Calculated properties

Task: estimate the r²SCAN0 result for intermetallic La3Ni (Pnma).
Answer: magnetic moment 0.04 μB per atom

Task: estimate the r²SCAN+rVV10 result for the neodymium aluminum oxide NdAlO3 (R-3c) (remark: 4f levels left out).
Answer: theoretical least direct gap 4.75 eV

Q: What does MS2 give for natrotantite (Na2Ta4O11)?
A: The volume is 12.0 Å³ per atom.
In experiments on it, the volume is 11.92 Å³/atom (293 K, diffraction).

Q: What does revPBE+D3 give for Bi2ZnB2O7 (Pba2)?
A: The isotropic shear modulus is 45.2 GPa, the isotropic Young's modulus is 118 GPa, the isotropic Poisson's ratio is 0.307, the elastic constant C11 is 166 GPa, the elastic constant C12 is 69.2 GPa and the elastic constant C13 is 69.5 GPa.